First-principles data

Within r2SCAN+rVV10 shifted to the HSE06 gap, MgSc2Br6 (C2/m, no. 12) is found to have a long-wavelength refractive index of 2.60, an ε_inf of 6.73, a 589 nm refractive index of 2.27, a birefringence in the long-wavelength limit of 1.202, a birefringence at 589 nm of 0.629 and an E_onset (direct absorption, α = 1/μm) of 0.94 eV. Within r2SCAN+rVV10, CsTl2Br8 (C2/m) is found to have an electronic density of states N(E_F) with SO coupling of 0.26 per eV per atom. Within HSE06, Ba2SrCr2O8 (P1, no. 1) is found to have a calculated smallest valence-to-conduction band separation at the same k-point of 2.35 eV. In the lab, TbMnSi (Pnma) shows a volume of 18.98 Å³/atom (diffraction). Within r2SCAN, TbMnSi (Pnma, no. 62) is found to have a volume per atom of 19.2 Å³ per atom. TiTa2Cr (P4/mmm, no. 123) was studied in r2SCAN, where its Cr spin moment magnitude (with SOC) equals 0.61 μ_B. TaNi4Ir (F-43m, no. 216) was studied in r2SCAN, where its mean Bader basin volume V_Bader of Ta equals 12.4 Å³, its mean Bader basin volume V_Bader of Ni equals 10.4 Å³ and its mean Bader basin volume V_Bader of Ir equals 17.9 Å³. stillwellite-type lead borophosphate was studied in r2SCAN, where its mean Bader charge on lead atoms equals 1.59 e, its mean Bader charge on boron atoms equals 2.45 e, its mean Bader charge on phosphorus atoms equals 3.87 e and its mean Bader charge on oxygen atoms equals -1.58 e. Within r2SCAN, pyrochlore lanthanum cerate is found to have a mean Bader charge on lanthanum atoms of 2.18 e, a mean Bader charge on cerium atoms of 2.33 e and a mean Bader charge on oxygen atoms of -1.29 e.